{"compound": "tetragonal TlS", "space_group": "I4/mcm, #140", "observed": "volume = 25.76 Å³/atom (diffraction)", "method": "AM05", "volume [Å³/atom]": 26.2}
{"compound": "half-Heusler BiPdLa", "method": "BEEF-vdW", "volume [Å³/atom]": 28.8}
{"compound": "C14 Laves phase Fe₂Ta", "method": "rev-vdW-DF2", "volume [Å³/atom]": 12.6}
{"compound": "CsCl-type PtSc", "observed": "volume = 17.45 Å³/atom (diffraction)", "method": "HSEsol", "volume [Å³/atom]": 17.3}
{"compound": "orthoferrite FeSmO₃", "observed": "volume = 11.64 Å³/atom (296 K, diffraction)", "method": "r²SCAN+D4", "volume [Å³/atom]": 11.5}
{"compound": "cubic Lu₂O₃", "observed": "volume = 14.04 Å³/atom (diffraction)", "method": "vdW-DF3-opt2", "volume [Å³/atom]": 14.0}
{"compound": "lanthanum lutetium selenide (La₃LuSe₆)", "space_group": "Pnnm, #58", "observed": "volume = 26.68 Å³/atom (193 K, diffraction)", "method": "rev-vdW-DF2", "volume [Å³/atom]": 26.9}
{"compound": "β-SrCN₂", "space_group": "R3̄m, #166", "observed": "volume = 17.12 Å³/atom (293 K, diffraction)", "method": "DFT (PBE)", "volume [Å³/atom]": 17.5}
{"compound": "dysprosium oxide (Dy₂O₃)", "space_group": "Ia3̄, #206", "observed": "volume = 15.01 Å³/atom (diffraction)", "method": "DFT-LDA", "volume [Å³/atom]": 14.3}
{"compound": "skutterudite CoAs₃", "observed": "volume = 17.26 Å³/atom (diffraction)", "method": "OFR2", "volume [Å³/atom]": 17.0}
{"compound": "tetragonal Na3PS4", "space_group": "P-421c", "observed": "volume = 21.44 Å³/atom (300 K, diffraction)", "method": "HSE06+D3", "volume [Å³/atom]": 19.7}
{"compound": "chalcopyrite SnCdAs₂", "method": "PBE0", "volume [Å³/atom]": 28.3}
{"compound": "orthorhombic PbCl₂", "observed": "volume = 25.91 Å³/atom (diffraction)", "method": "DFT (PBEsol)", "volume [Å³/atom]": 25.6}
{"compound": "hcp Mg", "space_group": "P63/mmc", "observed": "volume = 23.79 Å³/atom (diffraction)", "method": "MS2", "volume [Å³/atom]": 22.5}
{"compound": "hemimorphite (Zn₄Si₂O₇(OH)₂·H₂O)", "observed": "volume = 11.53 Å³/atom (diffraction)", "method": "r²SCAN+rVV10", "volume [Å³/atom]": 11.4}
{"compound": "L21 SnVNi₂", "observed": "volume = 13.74 Å³/atom (diffraction)", "method": "optB86b-vdW", "volume [Å³/atom]": 13.6}
{"compound": "TiBr2", "space_group": "P-3m1", "method": "BLYP", "remark": "it relaxed far from the starting structure", "volume [Å³/atom]": 54.6}
{"compound": "AgPd(IO3)3", "space_group": "P-1", "observed": "volume = 15.61 Å³/atom (173 K, diffraction)", "method": "DFT (PBEsol)", "remark": "it relaxed far from the starting structure", "volume [Å³/atom]": 15.8}
{"compound": "C15 Cr₂Nb", "observed": "volume = 14.13 Å³/atom (diffraction)", "method": "rev-vdW-DF2", "volume [Å³/atom]": 13.7}
{"compound": "cesium mercury selenide (Cs₂HgSe₂)", "space_group": "Pbam, #55", "observed": "volume = 39.83 Å³/atom (100 K, diffraction)", "method": "LAK", "volume [Å³/atom]": 42.4}
{"compound": "ilmenite NiTiO3", "space_group": "R-3", "observed": "volume = 10.08 Å³/atom (diffraction)", "method": "PET-OMATPES (a learned potential that was trained on r²SCAN), at its own relaxed structure and not DFT's", "volume [Å³/atom]": 10.0}
{"compound": "baryte (BaSO₄)", "observed": "volume = 14.44 Å³/atom (diffraction)", "method": "optB88-vdW", "volume [Å³/atom]": 14.5}
{"compound": "LaTi₂Al₂₀ intermetallic", "space_group": "Fd3̄m, #227", "observed": "volume = 17.52 Å³/atom (298 K, diffraction)", "method": "MS2", "volume [Å³/atom]": 17.1}
{"compound": "α-SeO₂", "observed": "volume = 14.65 Å³/atom (173 K, diffraction)", "method": "rev-vdW-DF2", "volume [Å³/atom]": 14.8}
{"compound": "isoferroplatinum (Pt₃Fe)", "observed": "volume = 14.42 Å³/atom (diffraction)", "method": "B3LYP", "volume [Å³/atom]": 15.5}
{"compound": "iron germanide (Fe₂Ge₃)", "space_group": "P4̄c2, #116", "method": "r²SCAN+D4", "volume [Å³/atom]": 13.8}
{"compound": "sodium indium selenide (NaInSe₂)", "space_group": "R3̄m, #166", "observed": "volume = 23.79 Å³/atom (diffraction)", "method": "PBE+D3", "volume [Å³/atom]": 23.6}
{"compound": "CsCl-type AgLa", "observed": "volume = 26.58 Å³/atom (diffraction)", "method": "DFT (PBE)", "volume [Å³/atom]": 28.1}
{"compound": "HfAu₃ intermetallic", "space_group": "Pmmn, #59", "method": "OFR2", "volume [Å³/atom]": 17.6}
{"compound": "Tl₂TeBr₆", "space_group": "P4/mnc, #128", "observed": "volume = 33.10 Å³/atom (diffraction)", "method": "revPBE+D3", "remark": "D3 may have made this false", "volume [Å³/atom]": 34.7}
{"compound": "NdN", "space_group": "Fm-3m", "observed": "volume = 16.58 Å³/atom (diffraction)", "method": "vdW-DF2", "volume [Å³/atom]": 18.2}
{"compound": "InBa₃S₄Cl", "space_group": "I4/mcm, #140", "observed": "volume = 27.93 Å³/atom (296 K, diffraction)", "method": "PBE0", "volume [Å³/atom]": 28.3}